| Compound | Space group | System | Functional | Remark | Result | measured |
|---|---|---|---|---|---|---|
| (10-10)-oriented trigonal CrTaN surface | P31m | 8.7 Å film | r2SCAN+rVV10 | doubtful: it includes the strain energy of another functional's geometry | γ_surf 2.7 J/m2 | - |
| Mg2SiO4 | I41/amd | As substituting for Mg, 1 in 8 | PET-OMat-S (machine-learned potential) | - | substitution energy 6.6 eV | - |
| hexagonal AuSrAs | P-6m2 | neutral arsenic interstitial, 36-atom cell | DFT-PBEsol | - | largest displacement of a host atom 0.946 Å | - |
| SrTl2O2 | R-3m | sheet, 3 layers | HSE06+D3 | - | calculated E_gap 2.6 eV | - |
| rhombohedral Co3FeNbZr | R3m | - | DFT-r2SCAN | doubtful | magnetization M 0.7 Bohr magnetons per atom | - |
| Be3ZnTeS3 | R3m | - | DFT-PBEsol | - | hole effective mass (harmonic mean over directions) 0.405 mₑ; G_Hill 47.52 GPa; isotropic Young's modulus in the Voigt–Reuss–Hill (VRH) scheme 118.9 GPa; largest normal-mode wavenumber at the simulation cell's Brillouin-zone center 606.2 1/cm; excess enthalpy over a mechanical mixture of P-43m Be3ZnTe4 and P-43m Be3ZnS4 73.59 meV per atom; VRH Poisson's ratio 0.252 | - |
| tetragonal lead titanate | P4mm | silicon incorporated on the lead sublattice, 1 in 8 | DFT-r2SCAN | - | substitution energy 0.7 eV | - |
| (010)-oriented orthorhombic WYB4 surface | Pbam | 5.8 Å film | DFT-HSE06 | doubtful: the k-mesh, or the interpolation on it, may be too coarse | work function φ 4.3 eV | - |
| tetragonal Pd3IrSc4 | P4/mmm | neutral iridium-on-scandium antisite (next to 4 Ir, 4 Pd and 6 Sc), 32-atom cell | HISS | - | density of states N(E) averaged over approximately EF ± 0.4 eV 0.431 states/eV per atom | - |
| monoclinic YNbO4 (yttrium niobate) | P2/c | - | MACE-MPA-0 (machine-learned potential) | without LO-TO splitting | highest phonon wavenumber at q = 0 (without LO–TO splitting) 756 1/cm | YNbO4 (M fergusonite (monoclinic), C2/c): highest zone-centre phonon 815 cm⁻¹ (powder, Raman-active modes only, Raman spectroscopy) |
| (001)-oriented tetragonal SnFr2I4 surface | I4/mmm | 9.6 Å film | HISS+SOC | doubtful: it includes the strain energy of another functional's geometry | γ_surf 0.1 J/m2 | - |
| orthorhombic La2Sr2O5 | Cmce | - | DFT-HSE06 | - | calculated minimum vertical band gap 4.949 eV | - |
| orthorhombic Zr2Sr3BaS4Te4 | Amm2 | - | BLYP | doubtful: it includes the strain energy of another functional's geometry | excess enthalpy over a mechanical mixture of I4/mmm Ba2ZrS2Te2 and I4/mmm Sr2ZrS2Te2 3.333 meV per atom | - |
| MnPt5 | C2/m | neutral Mn-on-Pt antisite (site 3 of 3), 36-atom cell | DFT-PBEsol | - | average displacement of first-nearest-neighbor atoms away from the defect site -0.027 Å; largest displacement of a host atom 0.077 Å | - |
| orthorhombic Sn2BaTe3 | Pmc21 | - | DFT-HSE06 | - | calculated largest energy gap near the Fermi level 0.912 eV; calculated energy separation between the highest filled and lowest empty states 0.912 eV | - |
| (110)-oriented cubic InPtMg surface | F-43m | 8.9 Å film | r2SCAN+SOC | - | work function φ 4.1 eV | - |
| InGaPSb | Cm | neutral Ga vacancy (next to 3 P and 1 Sb), 36-atom cell | DFT (LDA) | - | calculated energy separation between the highest filled and lowest empty states 0.000 eV | - |
| trigonal Pt8Y3Ca | P3m1 | - | DFT-PBEsol | - | density of states N(E) averaged over approximately EF ± 0.4 eV 0.621 states/eV per atom | - |
| (11-20)-oriented rhombohedral Hg2NaRbBr6 surface | R-3 | 3.6 Å film | DFT-HSE06 | doubtful: the cells may differ in a second way, such as a distortion that only some of them made, so their differences needn't come from the stated change | electron affinity (EA) 3.1 eV | - |
| tetragonal Ga2PdCaGe | I4mm | neutral calcium-on-palladium antisite, 25-atom cell, from the pure elements | DFT-HSE06 | doubtful: it includes the strain energy of another functional's geometry | E_f 3.3 eV | - |
| (110)-oriented tetragonal In2PAs surface | P4/mmm | 11.1 Å film | DFT-r2SCAN | - | work function φ 4.8 eV | - |
| Rh4CuAl3 | Pmmm | neutral Cu-on-Rh antisite (next to 4 Al and 4 Cu), 32-atom cell | r2SCAN+SOC | - | density of states N(E) averaged over approximately EF ± 0.4 eV 0.319 states/eV per atom | - |
| monoclinic ZrTe2 (zirconium ditelluride) | C2/m | (001) surface, 14.5 Å film | DFT-PBEsol | - | average nearest-neighbor distance ⟨dNN⟩ 2.885 Å; separation of the film's two opposite outermost atomic planes 13.10 Å; minimum distance between any two atoms 2.854 Å | - |
| V2Ru3Ir3 | Pm | - | DFT (LDA) | - | density of states N(E) averaged over approximately EF ± 0.4 eV 0.972 states/eV per atom | - |
| tetragonal Al3IrLa | I4mm | zirconium incorporated on the lanthanum sublattice, 1 in 5 | PET-OMat-S (machine-learned potential) | - | substitution energy 1.1 eV | - |
| monoclinic GaBi3S3Se3 | Pm | - | vdW-DF3-opt2 | doubtful: it includes the strain energy of another functional's geometry | enthalpy of formation -0.4 eV/atom | - |
| rhombohedral SnPd4Sc2Mg | R-3m | neutral scandium-on-palladium antisite (next to 3 Mg, 6 Pd, 4 Sc and 1 Sn), 32-atom cell | DFT-HSE06 | - | density of states N(E) averaged over approximately EF ± 0.4 eV 0.372 states/eV per atom | - |
| (11-20)-oriented rhombohedral NiPtFe2 surface | R-3m | 3.9 Å film | DFT-r2SCAN | - | γ_surf 2.1 J/m2 | - |
| monoclinic PtFeSb6 | C2/m | iridium incorporated on the platinum sublattice, 1 in 4 | DFT-r2SCAN | - | unit cell dimension a 13.06 Å; b-axis length 9.234 Å; lattice parameter c 9.237 Å; average distance from the dopant site to its 6 nearest neighbors 2.634 Å; volumetric strain based on volume per atom -0.065 % | - |
| monoclinic ScNbO4 (scandium niobate) | C2/m | (110) surface, 11.1 Å film | HISS+SOC | - | calculated E_gap 5.9 eV | bulk ScNbO4 (monoclinic wolframite-type, P2/c): band gap 4.8 eV (powder, UV-vis diffuse reflectance) |
| monoclinic SnGe10Si | Cm | neutral silicon interstitial, 36-atom cell, from the pure elements | LAK | doubtful: it includes the strain energy of another functional's geometry | E_f 4.3 eV | - |
| cubic zinc peroxide | - | - | r2SCANh | - | calculated largest energy gap near the Fermi level 4.037 eV; calculated energy separation between the highest filled and lowest empty states 4.037 eV | ZnO2 (Pa-3): band gap 4.6 eV (nanostructure, optical absorption) |